Computed values

Within DFT (LDA), CuGa2Te4 [Aem2] (remark: doubtful: it includes the strain energy of another functional's geometry) is found to have a heat of formation of -0.2 eV atom⁻¹.
Within HISS, ordered ReSi₀.₅Ge₀.₅ [No. 4] is found to have a density of electronic states g(E) within roughly 0.2 eV on either side of the Fermi level of 0.474 states/eV per atom.
Within PBEsol+SOC, Al₃AgPr [No. 107] is found to have a density of electronic states g(E) within roughly 0.2 eV on either side of the Fermi level of 1.788 states/eV per atom, a max. atomic spin moment m_s of 1.939 μ_B and a highest atom-resolved orbital moment m_L in absolute value of 1.573 μ_B.
ordered YP₀.₈Sb₀.₂ [No. 166] was studied in vdW-DF2, where its density of electronic states g(E) within roughly 0.2 eV on either side of the Fermi level equals 0.158 states/eV per atom.
Within DFT-HSE06, BaAg2Ge3 [P6/mmm] is found to have a heat of formation of -0.2 eV atom⁻¹.
Within DFT-r2SCAN, BiCu₂Ba₂As [No. 187] (under 1.5 GPa pressure) is found to have a density of electronic states g(E) within roughly 0.4 eV on either side of the Fermi level of 0.170 states/eV per atom.
Within DFT-HSE06, Sc2SeTe2 [R3m] (-2.4% biaxial strain in the (0001) plane) is found to have a calculated VBM–CBM gap of 0.7 eV.
CdO [Fm-3m] was studied in WC, where its mean atomic volume equals 13 Å3/atom. Experiment gives it a volume of 12.94 Å³/atom (diffraction).